Computed values

According to DFT (PBE), a two-dimensional crystal of Ge$_{4}$TeS$_{3}$ has an energy of mixing from GeS and GeTe as such sheets of 25.98 meV/atom.
According to DFT-LDA, cubic YAu$_{4}$In (space group F$\bar{4}$3m, no. 216) has a density of 14.15 g/cm³ and a mean distance from Au to its 6 nearest neighbours of 2.740 Å.
At the HSE06@PBE level, the (11$\bar{2}$0) face of trigonal CaMg$_{2}$Bi$_{2}$ (space group P$\bar{3}$m1, no. 164) (slab thickness = 4.7 Å) shows an electron affinity of 3.07 eV.
According to PW91, trigonal SnSiC$_{2}$ (space group P3m1, no. 156) (remark: doubtful: it includes the strain energy of another functional's geometry) has a formation energy of 0.46 eV per atom.
At the MACE-MPA-0+D3(BJ) (machine-learned potential) level, monoclinic AlGaAs$_{2}$ (space group Cm, no. 8) shows a formation energy of -0.37 eV per atom.
At the optB88-vdW level, CdI2-type hafnium(IV) sulfide shows a volume of 22.3 Å³ per atom.
At the rev-vdW-DF2 level, Fe incorporated on the W sublattice (FeW) in trigonal WMoSe$_{3}$Te (space group P3m1, no. 156) (1 of 4 replaced) shows a substitution energy of 1.33 eV.
According to DFT (PBE), the (010) face of monoclinic digallium trisulfide (slab thickness = 9.8 Å) has a surface energy of 0.41 J/m².
At the PBE+D3(BJ) level, a two-dimensional crystal of 3R-tungsten(IV) sulfide (thickness of 2 layers) (remark: doubtful) shows an ionization potential of 5.21 eV. Experiment gives WS2 (R3m) an ionisation energy of 5.74 eV (film, 1 layer).
According to PBE+D3(BJ), a neutral Rb monovacancy (VRb) in antifluorite dirubidium telluride (supercell of 24 atoms, under tellurium-rich conditions) has a formation energy of 1.27 eV.
According to GFN1-xTB (tight binding), willemite-II trisilicon tetranitride has a calculated widest gap near the Fermi level of 4.600 eV and a calculated gap between filled and empty levels of 4.600 eV. In the lab, Si3N4 (amorphous) shows a band gap of 5.0 eV (approximate value).
According to PBE+D3(BJ), trigonal magnesium tetrahydroaluminate (space group P$\bar{3}$m1, no. 164) has a formation energy of -0.01 eV per atom. When it is measured, the formation enthalpy is -96.6 kJ/mol (single crystal).
According to HSE06@PBE, a sheet of 3R-MoSe2 (space group R3m) (4 layers) (remark: doubtful) has an ionization potential of 4.89 eV.
At the DFT-LDA level, the (11$\bar{2}$0) face of trigonal CdSiNSb (space group P3m1, no. 156) (slab thickness = 3.9 Å) (remark: doubtful: it includes the strain energy of another functional's geometry) shows a surface energy of 0.45 J/m².
According to SevenNet-0 (machine-learned potential), tetragonal zirconium(IV) silicate (space group I$\bar{4}$m2, no. 119) has a volume of 11.9 Å³ per atom. Experimentally, ZrSiO4 (I41/amd) has a volume of 10.97 Å³/atom (diffraction).
At the r2SCAN meta-GGA level, O incorporated on the C sublattice (OC) in rhombohedral HfWCGe (space group R3m, no. 160) (1 of 7 replaced) shows a density of states within about 0.4 eV of the Fermi level of 0.450 states/eV per atom.